First-principles data

Formula; Symmetry; System; Theory; Volume [Å³/atom]; measured
HfCl4; No. 13; -; PBE+D3(BJ); 27.3; volume = 27.35 Å³/atom (diffraction)
Hg3Zn3S5Se; No. 156; -1% biaxial strain in the (0001) plane; MACE-MPA-0+D3(BJ) (machine-learned potential); 22.8; -
ordered Hf0.25Zr0.75O2; No. 21; -; PBEsol; 14.2; -
KNaGeF6; No. 216; -1.5% biaxial strain in the (001) plane; PBE; 15.5; -
Mg2TiGeO6; No. 146; -; PBEsol; 10.0; -
chalcopyrite MgSiN2; -; +1.5% biaxial strain in the (001) plane; MACE-MPA-0 (machine-learned potential); 10.9; -
Bi2RuAlO6; No. 148; -; MACE-MPA-0 (machine-learned potential); 12.1; -
Ta5Nb; No. 10; -2.4% uniaxial strain along [001]; PBEsol; 17.5; -
InGaNSb; No. 160; +2.4% biaxial strain in the (0001) plane; MACE-MPA-0 (machine-learned potential); 22.9; -
Rb2AuSbI6; No. 123; -; WC; 40.6; -
Bi2TeI; No. 166; -0.75% biaxial strain in the (0001) plane; PBE+D3(BJ); 36.4; -
Hg2Cd2SeSTe2; Pmm2; -1% biaxial strain in the (001) plane; PET-OMat-S+D3(BJ) (machine-learned potential); 30.8; -
ordered W0.25Mo0.75S1.25Se0.75; No. 8; -; PET-MAD-S 1.6+D3(BJ) (machine-learned potential); 18.8; -
zinc-blende SiGe; F-43m; -; vdW-DF-cx; 21.9; -
HfZr2SiO8; P-42m; at 7.5 GPa; CHGNet 0.3.0 (machine-learned potential); 10.5; -
β-Si3N4; -; +3.6% uniaxial strain along [1-100]; r²SCAN; 10.6; unstrained Si3N4 (P63/m): volume = 10.42 Å³/atom (diffraction)